Formula  Space group  System  lab value  Functional  Remark  Bulk modulus [GPa]
W<sub>5</sub>Ge<sub>4</sub>Si<sub>6</sub>  Cm  -  -  MACE-MPA-0 (machine-learned potential)  -  249
InGa2Sb3  Imm2  at 1 GPa  -  PET-MAD-S 1.6 (machine-learned potential)  -  50
MnGeSeTe  R3m  -  -  MACE-MPA-0 (machine-learned potential)  not the ground state  43
NaScZn4P4  P2/m  -  -  PET-OMat-S (machine-learned potential)  -  69
L12 LuAl<sub>3</sub>  -  -  -  MACE-MPA-0 (machine-learned potential)  -  80
Hf<sub>3</sub>NbC<sub>4</sub>  Pm-3m  -  -  DFT-PBE  -  252
SiSn  P63mc  -  -  GFN1-xTB (tight binding)  -  64
Sn<sub>3</sub>Si<sub>5</sub>  P3m1  -  -  GFN1-xTB (tight binding)  -  66
CrZnSSe  Cm  -  -  MACE-MPA-0 (machine-learned potential)  not the ground state; doubtful  54
Cu<sub>2</sub>InAlO<sub>4</sub>  P-3m1  -  -  PBE+U+D3(BJ)  -  138
SnWO5  Pm  -  -  PET-OMat-S (machine-learned potential)  -  116
Ga<sub>6</sub>PAs<sub>5</sub>  P3m1  -  -  DFT-PBEsol  -  72
zinc-blende SiGe  F-43m  -  -  DFT (LDA)  -  85
MoSeTe  P-6m2  -  -  rev-vdW-DF2  -  45
Sc<sub>6</sub>AlN<sub>7</sub>  C2/m  -  -  DFT-PBEsol  -  216
rhombohedral bismuth selenide  R-3m  -  bulk modulus = 53 GPa (rhombohedral tetradymite, 300 K, high-pressure powder XRD)  revPBE+D3(BJ)  -  48
V<sub>2</sub>WP<sub>3</sub>  P-62c  -  -  PET-OMAD-S (machine-learned potential)  -  200
Rh<sub>4</sub>SiAs  R-3m  -  -  PET-OMat-S (machine-learned potential)  -  191
In<sub>5</sub>P<sub>3</sub>Sb<sub>2</sub>  I-4m2  -  -  SevenNet-0 (machine-learned potential)  -  43
TaMoO<sub>4</sub>  P-42<sub>1</sub>m  -  -  PET-OMat-S (machine-learned potential)  doubtful: it relaxed to a cell whose proportions differ from the given one's by over 8%  204
MgHgAl<sub>4</sub>O<sub>8</sub>  F-43m  -  -  MACE-MPA-0 (machine-learned potential)  -  170
Ti4Al2CO  P-3m1  -  -  MACE-MPA-0 (machine-learned potential)  -  156
iron (Fe)  Fm-3m  -  Fe (Im-3m): bulk modulus = 167 GPa (298 K)  optB86b-vdW  doubtful  303
rock salt titanium nitride  Fm-3m  -  bulk modulus = 270 GPa (polycrystal, 298 K)  PET-OMAD-S (machine-learned potential)  -  284
YPb3  Pm-3m  -  -  DFT-PBEsol  -  57
Mg2AsBr  R3m  -  -  DFT (LDA)  -  30
Y<sub>3</sub>InN<sub>4</sub>  Cmmm  -  -  DFT-PBEsol  -  169
indium monoselenide (InSe)  Pnnm  on the lattice of InS  InSe (3-layer polytype, R3m): bulk modulus = 24 GPa (single crystal, single-crystal X-ray diffraction under pressure)  DFT-PBEsol  -  60
LiZnPTe<sub>4</sub>  I-4  -  -  PET-MAD-S 1.6 (machine-learned potential)  -  22
Sn<sub>2</sub>Pb<sub>2</sub>Se<sub>3</sub>Te  P4/mmm  -  -  DFT (LDA)  -  55
Hf<sub>3</sub>CrN<sub>4</sub>  Pm-3m  on the lattice of Hf3TiN4  -  DFT-r2SCAN  -  274
As  Pm-3m  -  As (R-3m): bulk modulus = 59 GPa  optB88-vdW  doubtful: the k-mesh, or the interpolation on it, may be too coarse  70